With PET-OMat-S (machine-learned potential), we obtain for tetragonal LaFeGe$_{3}$ (I4mm, no. 107) a volume of 19.1 Å³ per atom. In the lab, LaFeGe3 (I4mm) shows a volume of 19.01 Å³/atom (295 K, diffraction).
Calculations on monoclinic Co$_{4}$NiPt (P2$_{1}$/m, no. 11) (4:4 superlattice) with GGA-PBEsol yield an energy of formation of -0.02 eV per atom.
Calculations on monoclinic Mn$_{2}$Pd$_{4}$SiGe (C2/m, no. 12) (2:2 superlattice) with GGA-PBEsol yield a mean distance from Ge to its 11 nearest neighbours of 2.693 Å and a mean distance from Si to its 11 nearest neighbours of 2.657 Å.
Calculations on L12 PtCo$_{3}$ with r²SCAN-L (remark: doubtful: it includes the strain energy of another functional's geometry) yield an energy of formation of -0.02 eV per atom.
With GGA-PBEsol, we obtain for TiFe2Al (Fm-3m) a volume of 11.9 Å³ per atom.
With r²SCAN, we obtain for cubic Ba$_{2}$GaNbO$_{6}$ (Fm-3m, no. 225) an energy of formation of -2.99 eV per atom.
With r²SCAN+rVV10, we obtain for tetragonal Pd$_{2}$AuZn (P4/mmm, no. 123) a density of states within about 0.4 eV of the Fermi level of 0.482 states/eV per atom.
With r²SCAN, we obtain for tetragonal ZrSnSi$_{2}$O$_{8}$ (I-4, no. 82) (1:1 superlattice) (remark: doubtful) a hole mass (harmonic mean over directions) of 1.706 m_e.
With r²SCAN, we obtain for Nb2Pd3Pt3 (Pmmn) (2 + 2 superlattice) a density of 14.64 g/cm³, a mean distance to the nearest neighbour of 2.762 Å, a lattice constant a of 3.928 Å, a lattice constant b of 8.027 Å, a lattice constant c of 7.846 Å and a mean distance from Pd to its 12 nearest neighbours of 2.794 Å.
With DD-PBE0, we obtain for tetragonal BeGa$_{2}$Te$_{4}$ (I-4, no. 82) a calculated band gap of 1.43 eV.
Calculations on RbAgCdSe2 (I-4m2) with HSE06 yield a volume of 28.2 Å³ per atom.
With evGW0@r²SCAN, we obtain for LaYAl2O6 (P4/mmm) (1 + 1 superlattice) a median energy of the optical transitions of 11.08 eV.
Calculations on monoclinic RbScSeS (Pm, no. 6) (3:3 superlattice) with PET-OMAD-S (machine-learned potential) yield a volume of 25.1 Å³ per atom.
With GGA-PBEsol, we obtain for CrMnAs2 (Pmn21) an energy of formation of -0.27 eV per atom.
With MS-PBEl, we obtain for monoclinic Mg$_{2}$Co$_{2}$Ga$_{3}$ (C2/m, no. 12) a calculated band gap of 0.00 eV.
Calculations on tetragonal TiCu$_{2}$Al (P4/mmm, no. 123) with RPA@PBEsol (remark: doubtful: it includes the strain energy of another functional's geometry) yield an energy of formation of -0.20 eV per atom.
With LDA, we obtain for hcp niobium metal a volume of 17.6 Å³ per atom. Experimentally, Nb (Im-3m) has a volume of 18.56 Å³/atom (diffraction).
With HSE06, we obtain for tetragonal Zr$_{2}$WAu (P4/mmm, no. 123) a calculated band gap of 0.00 eV.
With PBEsol+D3(BJ)-ATM, we obtain for trigonal Ti$_{2}$C (dititanium carbide) (P-3m1, no. 164) a density of states within about 0.4 eV of the Fermi level of 0.823 states/eV per atom.
Calculations on rock-salt lead(II) selenide with LDA yield a shear modulus (Hill average) of 32.15 GPa, a Young's modulus (Hill average) of 81.54 GPa, an elastic constant C11 of 152.2 GPa, an elastic constant C12 of 11.82 GPa, an elastic constant C44 of 17.90 GPa and a Poisson's ratio (Hill average) of 0.268. Experimentally, it has a shear modulus of 25.9 GPa (clausthalite), a Young's modulus of 65.2 GPa (rock salt, ultrasonic sound velocity), a C11 of 123.7 GPa (rock salt, 298 K), a C12 of 19 GPa (300 K), a C44 of 15.9 GPa (300 K) and a Poisson's ratio of 0.29 (rock salt, ultrasonic sound velocity).
With MACE-MPA-0 (machine-learned potential), we obtain for triclinic Pt$_{3}$PdCoNiSi$_{3}$Ge$_{3}$ (P1, no. 1) (2:2 superlattice) a shear modulus (Hill average) of 44.40 GPa, a Young's modulus (Hill average) of 121.0 GPa, a Poisson's ratio (Hill average) of 0.362, a longitudinal speed of sound in a polycrystal of 4.385 km/s, a transverse speed of sound in a polycrystal of 2.039 km/s and an elastic Debye temperature of 281.0 K.
With HSE06, we obtain for trigonal CaSn$_{2}$S$_{3}$ (P-3m1, no. 164) an energy of formation of -0.98 eV per atom.
Calculations on orthorhombic PdAg$_{2}$Se (Cmcm, no. 63) with HSE06 (remark: doubtful: it includes the strain energy of another functional's geometry) yield an energy of formation of -0.26 eV per atom.
Calculations on Pt2Mo-type VNi$_{2}$ with optB86b-vdW yield a density of states within about 0.4 eV of the Fermi level of 0.881 states/eV per atom.